Simulation summary

| crystal | space group | case | experiment | method | remark | result |
|---|---|---|---|---|---|---|
| Mg3CuZn2O6 | P3m1 | - | - | HSE03 | - | largest spin moment on one atom 0.779 μB |
| Ge4SSe3 | Pm | -1% uniaxial strain along [001] | - | rev-vdW-DF2 | doubtful | hole mass (harmonic mean over directions) 0.439 m_e |
| SiGe | I-4m2 | - | - | WC | - | calculated smallest direct gap 0.481 eV |
| MgBi | P-6m2 | - | - | DFT (LDA) | without LO-TO splitting | top optical phonon 208 cm-1 |
| hcp Co | P6_3/mmc | - | volume = 11.07 Å³/atom (diffraction) | DFT (PBE) | - | volume 10.8 Å³/atom |
| Sn2Ge3SiN8 | Cm | -2.4% uniaxial strain along [001] | - | DFT (PBEsol) | - | calculated band gap 1.24 eV |
| AgBaLaTeO6 | F-43m | - | - | DFT (PBE) | - | energy of formation -1.76 eV/atom |
| ordered ZnSe0.4Te0.6 | Cm | - | - | Stillinger-Weber (force field) | - | volume 26.1 Å³/atom |
| zinc-blende GaAs | F-43m | -0.8% uniaxial strain along [110] | unstrained GaAs (F-43m): highest zone-centre phonon = 267.5 cm⁻¹ (zone-centre TO phonon) | PBE+D3(BJ) | without LO-TO splitting | top optical phonon 271 cm-1 |
| ordered Ta0.75Nb0.25Al | I4/mmm | - | - | SevenNet-l3i5 (machine-learned potential) | - | shear modulus (Hill average) 29.55 GPa; Young's modulus (Hill average) 83.56 GPa; elastic constant C11 187.1 GPa; elastic constant C12 164.5 GPa; elastic constant C13 136.0 GPa; elastic constant C33 210.9 GPa |
| ordered Ta1.5Nb1.5Sn | R32 | - | - | DFT (PBEsol) | - | density of states within about 0.2 eV of the Fermi level 1.281 states/eV per atom |
| Al2GaBAs4 | P-42m | +1.2% biaxial strain in the (001) plane | - | DFT (LDA) | - | hole mass (harmonic mean over directions) 0.160 m_e |
| ordered Cd0.5Mg0.5Se | Cm | - | - | MACE-MPA-0 (machine-learned potential) | - | energy of formation -0.95 eV/atom |
| FeCrSiGe | P2_1 | +0.5% biaxial strain in the (100) plane | - | MACE-MPA-0 (machine-learned potential) | - | energy relative to the unstrained cell 0.499 meV/atom; mean in-plane stress, positive in tension 1.267 GPa |
| TiSiO4 | P-6m2 | - | - | DFT (LDA) | - | calculated band gap 3.97 eV |
| PdNi3Ge2Si2 | Pm | +2% uniaxial strain along [001] | - | DFT (PBEsol) | - | longest distance from Si to its first shell of neighbours 2.818 Å; mean transverse strain -0.727 % |
| wurtzite AlP | P6_3mc | at 0.5 GPa | AlP (sphalerite, F-43m) at ambient pressure: electronic permittivity = 7.5 (derived from refractive index measurements) | PBE+D3 | - | lowest optical phonon at the zone centre (negative if imaginary) 100.7 cm⁻¹; mean electronic relative permittivity 8.153 |
| ordered Ta0.4Nb0.6As | C2/m | - | - | MACE-MPA-0 (machine-learned potential) | - | bulk modulus 136 GPa |
| Sr4RuIrO8 | C2/m | -1% biaxial strain in the (010) plane | - | DFT (PBEsol) | - | longest distance from Ru to its first shell of neighbours 2.040 Å; strain normal to the (010) plane 0.917 % |
| TiVCN | P4/mmm | +3% uniaxial strain along [001], other dimensions held | - | CHGNet 0.3.0 (machine-learned potential) | - | energy relative to the unstrained cell 6.946 meV/atom; uniaxial stress, positive in tension 7.125 GPa |
| TaMoSe2Te2 | P3m1 | +2.4% biaxial strain in the (0001) plane, other dimensions held | - | DFT (r2SCAN) | - | density of states within about 0.2 eV of the Fermi level 0.484 states/eV per atom |
| Ge2V2O5 | P-3m1 | - | - | hybrid DFT (HSE06) | - | calculated band gap 0.00 eV |
| MnNiC2O6 | R-3 | - | - | r²SCAN+rVV10 | - | net moment 0.30 μB/atom |
| SnGeSe4 | P-421m | - | - | DFT (PBEsol) | - | energy of formation -0.04 eV/atom |
| CuGaBr4 | C2/m | -0.5% uniaxial strain along [010] | - | PBE+D3(BJ) | - | calculated band gap 0.38 eV |
| Ge7Si5 | Cm | -3.6% biaxial strain in the (001) plane | - | DFT (PBEsol) | - | mean in-plane stress, positive in tension -6.438 GPa |
| CsBiF4 | R-3m | - | - | SevenNet-l3i5 (machine-learned potential) | without LO-TO splitting | top optical phonon 422 cm-1 |
| KCuO | I4/mmm | - | volume = 19.82 Å³/atom (diffraction) | PBE+D3(BJ) | - | volume 19.5 Å³/atom |
| Rb2PbCuBr6 | Fm-3m | - | - | PET-OMat-S (machine-learned potential) | - | energy of formation -1.19 eV/atom |
| Pd | - | - | volume = 14.75 Å³/atom (diffraction) | DFT (PBE) | - | volume 15.3 Å³/atom |
| Nb2O5 | Pbam | +1% uniaxial strain along [010], other dimensions held | unstrained Nb2O5 (phase not stated): electron mass = 3 m_e (density-of-states) | revTPSS | - | mean electron mass 0.98 m_e |
| WMoIrCu | Pmm2 | - | - | DFT (PBEsol) | - | energy of formation -0.03 eV/atom |